When the (010) surface of NiSi (Pmmn) (4.9 Å film) is calculated with DFT (PBE), the work function is 4.6 eV. In the lab, NiSi (Pnma) shows a work function of 4.84 eV.
We ran DFT (PBE) on the (11-20) InCuAgPd surface (#156) (9.1 Å thick film) and found that its work function is 4.1 eV.
When the (111) antifluorite diiridium phosphide surface (16.1 Å thick film) is calculated with DFT (PBE), the work function is 5.0 eV.
When the (001) surface of ReCoSi2 (P21) (14.0 Å film) is calculated with DFT (PBEsol), the work function is 4.5 eV.
When a sheet of MnTiSe3 (R3m) (2 layers) is calculated with rev-vdW-DF2 (remark: not the ground state; doubtful), the work function is 5.2 eV.
We ran DFT-LDA on the (001) CuNi surface (#12) (12.6 Å thick film) and found that its work function is 5.0 eV.
We ran DFT (PBE) on the (010) surface of C54 TiSi2 (Fddd) (10.2 Å film) and found that its work function is 4.6 eV. As measured, TiSi2 (Fddd) has a work function of 4.53 eV (photoemission in ultrahigh vacuum).
When the (0001) rhombohedral elemental antimony surface (#166) (18.4 Å thick film) is calculated with DFT (PBE), the work function is 4.3 eV. When Sb (rhombohedral, R-3m) is measured, the work function is 4.55 eV.
When the (0001) AuMg3 surface (#194) (4.3 Å thick film) is calculated with DFT (PBE), the work function is 3.0 eV.
When the (010) TiHfSi4 surface (#38) (3.6 Å thick film) is calculated with BLYP, the work function is 3.8 eV.
When the (111) bcc elemental chromium surface (8.9 Å thick film) is calculated with r2SCAN meta-GGA, the work function is 4.2 eV. Measurements on Cr (Im-3m) find a work function of 4.6 eV (average value).
We ran DFT (PBE) on the (100) surface plane of ferroselite (iron diselenide) (11.7 Å thick film) (remark: doubtful) and found that its work function is 4.5 eV.
We ran DFT (PBEsol) on a (110) film of W (about 11 Å thick, with Mo for the outermost W) and found that its work function is 4.6 eV.
When the (010) TiZr3N2 surface (#38) (11.5 Å thick film) is calculated with r2SCAN meta-GGA, the work function is 3.3 eV.
When the (010) CuCoSi2 surface (#26) (17.3 Å thick film) is calculated with DFT-LDA, the work function is 4.1 eV.
When the (010) NiCoGeSi surface (#26) (11.7 Å thick film) is calculated with DFT (PBEsol), the work function is 4.4 eV.
We ran DFT (PBE) on the (100) NiCuBaAs2 surface (#119) (6.3 Å thick film) and found that its work function is 3.6 eV.
When the (001) Zr2N surface (#136) (8.2 Å thick film) is calculated with r2SCAN+rVV10, the work function is 3.1 eV.
When the (001) VTa2C3 surface (#71) (14.0 Å thick film) is calculated with DFT (PBE), the work function is 4.0 eV.
We ran optB88-vdW on the (111) surface of Pd (Fm-3m) (9.1 Å film) and found that its work function is 5.6 eV. In the lab, it shows a work function of 5.44 eV ((111) face).
When the (110) surface of LiMgPdHg (F-43m) (9.2 Å film) is calculated with DFT (PBEsol), the work function is 4.1 eV.
We ran DFT-LDA on a two-dimensional crystal of B2CTe (#156) (2 ML) (remark: doubtful) and found that its work function is 3.3 eV.
We ran RPBE on the (110) Heusler Ni2MnSb surface (6.3 Å thick film) and found that its work function is 4.1 eV.
When a sheet of NbWS4 (Cm) (1 layer) is calculated with r2SCAN+rVV10, the work function is 6.1 eV.